First-principles data

Task: estimate the DFT-HSE06 result for RbPbAsO4 (P21/m, No. 11).
Answer: computed Eg 4.64 eV

Task: estimate the DFT-r2SCAN result for LaRu3B2 (P6/mmm, No. 191).
Answer: shear modulus 103 GPa and Young's modulus of elasticity 267 GPa

Task: estimate the r²SCAN+rVV10 result for a neutral Ag monovacancy in AgMg2InSe4 (Cm, No. 8).
Answer: vacancy-induced change in total magnetic moment 0.00 μ_B

Q: What does RPBE give for the (100) surface of rock-salt ZrC (Fm-3m) (slab: large)?
A: The RPBE-calculated adsorption energy E_ads for OH is 0.15 eV, the fluorine adsorption energy calculated with the RPBE functional is -0.60 eV and the RPBE adsorption energy difference (OH minus F) is 0.75 eV.

Task: estimate the r²SCAN+rVV10 result for Mn2NbS6 (C2/m, No. 12).
Answer: exfoliation energy normalised by in-plane area 21.5 meV/Å^2

Task: estimate the DFT-r2SCAN result for Y2Zr2O7 (Fd-3m).
Answer: shear modulus 97 GPa and Young's modulus of elasticity 245 GPa

Q: What does r²SCAN+rVV10 give for SnGe2As3 (P-3m1, No. 164)?
A: The magnetic moment is 0.00 μ_B/atom.

Task: estimate the DFT-r2SCAN result for CaLa5S8 (I-4, No. 82).
Answer: bulk modulus K 72 GPa

Q: What does DFT-r2SCAN give for the (221) face of Zr2NbGe2 (P4/mbm, No. 127)?
A: The E_surf is 2.00 J m⁻².

Task: estimate the DFT-r2SCAN result for Nb15MoB16 (Cmm2).
Answer: magnetic moment 0.00 μ_B/atom

Task: estimate the r²SCAN+rVV10 result for the (111) face of Hg8Cd3MnTe12 (P1, No. 1).
Answer: E_surf 0.37 J m⁻²

In the lab, GeSe2 (P21/c) shows a band gap of 2.74 eV (at an unstated temperature).
Q: What does G₀W₀@r²SCAN give for GeSe2 (Fdd2, No. 43) (start: r²SCAN)?
A: The smallest vertical quasi-particle gap at the G₀W₀ level with an r²SCAN reference is 2.96 eV and the difference between the direct and fundamental band gaps (G0W0 from r2SCAN) is 0.04 eV.

Task: estimate the DFT-r2SCAN result for ScZr6N8 (Fm-3m, No. 225).
Answer: bulk modulus K 239 GPa

Q: What does DFT-r2SCAN give for the (001) face of Sc3CuSi2 (Pnma, No. 62)?
A: The E_surf is 1.51 J m⁻².

Q: What does r²SCAN+U give for Ni2V2O7 (P21/c, No. 14)?
A: The interstitial lithium storage capacity is 79 mAh/g.

Task: estimate the the study of adsorption in the RPA (on RPBE's orbitals and structures) result for the (0001) surface of TbPt2Cu3 (P6/mmm) (sites: 2).
Answer: energy of on-top CO relative to the most favourable alternative site in the random-phase approximation -0.17 eV